First-principles data

In (indium) in P63/mmc by PBEsol+D3(BJ) => atomic volume 24.1 A^3/atom; vs experimental value: In (I4/mmm): volume 26.14 Å³/atom (diffraction)
InGa2AsSb2 in P3m1, (11-20) surface, 6.6 Å thick layer by SevenNet-l3i5 (machine-learned potential) => E_surf 0.35 J m⁻²
TiRuO4 in I41md, (110) surface, 9.3 Å film by PBE => work function Φ 6.31 eV
HfZr3O8 in Pmm2, Y_Zr (site 2 of 2), 1 of 6 replaced by PBE (remark: doubtful: the moment doesn't fit the electron count, so bands are partly filled on this k-mesh) => net μ_spin per cell 0.742 μB, largest on-site spin moment 0.111 μB